Computed values

We ran r²SCAN on LaBi2Sb (space group C2/m) and found that its density of electronic states g(E) within roughly 0.4 eV on either side of the Fermi level is 0.532 states/eV per atom.

When RuIr2Zn6Pd3 (space group Cmmm) is calculated with r2SCAN+rVV10, the density of electronic states g(E) within roughly 0.4 eV on either side of the Fermi level is 0.531 states/eV per atom.

We ran PBEsol on Ca4Cu4SbAs3 (space group I4mm) and found that its density of electronic states g(E) within roughly 0.4 eV on either side of the Fermi level is 0.137 states/eV per atom.

We ran r²SCAN on Sc2Mn2RuSn (space group C2/m) and found that its density of electronic states g(E) within roughly 0.4 eV on either side of the Fermi level is 0.636 states/eV per atom, its degree of spin polarisation around EF is -27.12 %, its maximum phonon frequency at Γ (simulation cell) is 261.6 cm⁻¹, its max. atomic spin moment ms is 3.838 μ_B and its ΔE_mix vs. P-3m1 Sc2Ru3Sn and P-3m1 Sc2Mn3Sn is -20.18 meV per atom.

We ran BEEF-vdW on VCrRu2 (space group P4/mmm) and found that its density of electronic states g(E) within roughly 0.4 eV on either side of the Fermi level is 1.240 states/eV per atom, its degree of spin polarisation around EF is 50.61 %, its maximum phonon frequency at Γ (simulation cell) is 259.3 cm⁻¹ and its max. atomic spin moment ms is 2.329 μ_B.

When Pt10CuNi (space group Imm2) is calculated with PBEsol, the density of electronic states g(E) within roughly 0.4 eV on either side of the Fermi level is 1.541 states/eV per atom, the degree of spin polarisation around EF is -10.92 %, the arithmetic mean of the Voigt and Reuss shear moduli is 66.48 GPa, the Hill-averaged Young's modulus is 184.0 GPa, the maximum phonon frequency at Γ (simulation cell) is 199.3 cm⁻¹ and the max. atomic spin moment ms is 0.700 μ_B.

We ran r²SCAN on B2 MgAg (space group Pm-3m) and found that its density of electronic states g(E) within roughly 0.4 eV on either side of the Fermi level is 0.280 states/eV per atom.

When Co4Pt (space group I4/m) is calculated with PBEsol+SOC, the density of electronic states g(E) within roughly 0.4 eV on either side of the Fermi level is 1.194 states/eV per atom, the max. atomic spin moment ms is 1.686 μ_B and the magnitude of the largest atomic orbital magnetic moment is 0.077 μ_B.

We ran HSE06 on CuS (space group P63mc) and found that its density of electronic states g(E) within roughly 0.4 eV on either side of the Fermi level is 0.633 states/eV per atom.

As measured, Co4N (Pm-3m) has an ordered moment of 1.43 μB (film, for Co, 300 K, XMCD). We ran PBEsol on Co4N (space group Pm-3m) and found that its density of electronic states g(E) within roughly 0.4 eV on either side of the Fermi level is 1.207 states/eV per atom, its degree of spin polarisation around EF is -70.29 % and its max. atomic spin moment ms is 1.925 μ_B.

When InSn2Te3 (space group C2/m) is calculated with r²SCAN, the density of electronic states g(E) within roughly 0.4 eV on either side of the Fermi level is 0.342 states/eV per atom.

When Y2ScRh3Ni3In3 (space group Imm2) (-0.5% biaxial strain in the (010) plane) is calculated with HSE06, the density of electronic states g(E) within roughly 0.4 eV on either side of the Fermi level is 0.438 states/eV per atom, the strain-induced change in total energy is 0.597 meV per atom and the avg. in-plane stress (+ = tension) is -1.211 GPa.

When Ti6HfTa2In3 (space group Cmmm) is calculated with LDA, the density of electronic states g(E) within roughly 0.4 eV on either side of the Fermi level is 1.192 states/eV per atom.

When CTiV (space group P3m1) (3 + 3 superlattice) is calculated with r²SCAN, the density of electronic states g(E) within roughly 0.4 eV on either side of the Fermi level is 0.747 states/eV per atom.

We ran BEEF-vdW on Mg2RhAl2In (space group C2/m) and found that its density of electronic states g(E) within roughly 0.4 eV on either side of the Fermi level is 0.375 states/eV per atom.

When WAuSe4 (space group P2/m) (on the lattice of CrAuSe4) is calculated with rVV10+SOC, the density of electronic states g(E) within roughly 0.4 eV on either side of the Fermi level is 0.478 states/eV per atom.

We ran HSE06 on InGa2AlP3N (space group Pmm2) and found that its density of electronic states g(E) within roughly 0.4 eV on either side of the Fermi level is 0.019 states/eV per atom.

When MnOs2Al3 (space group Cmmm) (on the lattice of MnFe2Al3) is calculated with HISS, the density of electronic states g(E) within roughly 0.4 eV on either side of the Fermi level is 0.269 states/eV per atom and the max. atomic spin moment ms is 3.886 μ_B.

We ran WC on Ti3MoRu2 (space group P4/mmm) and found that its density of electronic states g(E) within roughly 0.4 eV on either side of the Fermi level is 0.685 states/eV per atom.

We ran BEEF-vdW on Ti2Nb4NiRu5 (space group I4/mmm) and found that its density of electronic states g(E) within roughly 0.4 eV on either side of the Fermi level is 0.886 states/eV per atom.

When NbMoPt6Zn4 (space group I4/mmm) is calculated with r2SCAN-L, the density of electronic states g(E) within roughly 0.4 eV on either side of the Fermi level is 0.437 states/eV per atom.

When V2MoTi (space group Immm) is calculated with PBEsol, the density of electronic states g(E) within roughly 0.4 eV on either side of the Fermi level is 1.592 states/eV per atom and the maximum phonon frequency at Γ (simulation cell) is 260.5 cm⁻¹.

We ran HISS on Sc4TiNbIn6 (space group I4/mmm) and found that its density of electronic states g(E) within roughly 0.4 eV on either side of the Fermi level is 0.333 states/eV per atom, its degree of spin polarisation around EF is 28.44 % and its max. atomic spin moment ms is 1.400 μ_B.

We ran OFR2 on MgLaY (space group I4mm) and found that its density of electronic states g(E) within roughly 0.4 eV on either side of the Fermi level is 1.243 states/eV per atom.

We ran r²SCAN on In6As2SeS3 (space group C2) and found that its density of electronic states g(E) within roughly 0.4 eV on either side of the Fermi level is 0.260 states/eV per atom, its arithmetic mean of the Voigt and Reuss shear moduli is 32.08 GPa, its Hill-averaged Young's modulus is 82.67 GPa, its maximum phonon frequency at Γ (simulation cell) is 205.6 cm⁻¹, its Poisson's ratio (Hill) is 0.288 and its longitudinal sound velocity vl (polycrystalline) is 4.196 km/s.

We ran HSE06 on YTaAs (space group I4/mmm) (remark: doubtful) and found that its density of electronic states g(E) within roughly 0.4 eV on either side of the Fermi level is 0.451 states/eV per atom.

We ran MGGAC on ZrTaCoSi2 (space group F222) and found that its density of electronic states g(E) within roughly 0.4 eV on either side of the Fermi level is 0.517 states/eV per atom, its degree of spin polarisation around EF is 4.15 % and its max. atomic spin moment ms is 1.635 μ_B.

When Ca4Ag3AuP4 (space group Imm2) is calculated with PBEsol, the density of electronic states g(E) within roughly 0.4 eV on either side of the Fermi level is 0.189 states/eV per atom.

We ran MS-B86bl on IrC2 (space group Immm) and found that its density of electronic states g(E) within roughly 0.4 eV on either side of the Fermi level is 0.341 states/eV per atom.

We ran PBEsol on SnSi3CGe3 (space group Pm) and found that its density of electronic states g(E) within roughly 0.4 eV on either side of the Fermi level is 0.165 states/eV per atom, its arithmetic mean of the Voigt and Reuss shear moduli is 44.70 GPa, its Hill-averaged Young's modulus is 113.2 GPa, its maximum phonon frequency at Γ (simulation cell) is 609.6 cm⁻¹, its Poisson's ratio (Hill) is 0.266 and its theoretical Vickers hardness (Hv, empirical model) is 6.750 GPa.

We ran WC on Mn5Hg3S8 (space group P3m1) (remark: not the ground state) and found that its density of electronic states g(E) within roughly 0.4 eV on either side of the Fermi level is 0.106 states/eV per atom, its degree of spin polarisation around EF is -25.94 % and its max. atomic spin moment ms is 4.595 μ_B.

When HfTaPt10 (space group C2/m) is calculated with r2SCAN+rVV10, the density of electronic states g(E) within roughly 0.4 eV on either side of the Fermi level is 0.703 states/eV per atom.